DFT results

Compound & Symmetry & Method & Result & experiment \\
\hline
K2AsH & Cmcm & HSE06 & theoretical direct band gap 1.89 eV & - \\
TaRe$_{2}$P$_{2}$ & #194 & PBE & heat of formation -0.43 eV atom⁻¹ & - \\
KNiCl$_{3}$ & #167 & r²SCAN+U+rVV10 & cell volume per atom 21.9 Å^3/atom & KNiCl3 (P63cm): volume = 23.80 Å³/atom (diffraction) \\
TaRuP & F-43m & HSE06 & theoretical electronic band gap 1.24 eV & - \\
Mn$_{2}$IrPt$_{2}$Al$_{2}$ & #139 & r2SCAN & maximum atomic magnetic moment μ$_{max}$ 4.04 μ_B; net magnetization 0.00 T; unsigned degree of spin polarisation at E$_{F}$ 0.0 %; min(E$_{non}$-FM) − E$_{FM}$ -146 meV per magnetic atom & - \\
PbO & #31 & rev-vdW-DF2 & heat of formation -1.16 eV atom⁻¹ & PbO (red, P4/nmm): formation enthalpy = -52.4 kcal/mol (298 K) \\
Co$_{8}$NbS$_{8}$ & #225 & PBEsol & cell volume per atom 14.2 Å^3/atom & - \\
YAuGe & #186 & r2SCAN & bulk elastic modulus 101 GPa & - \\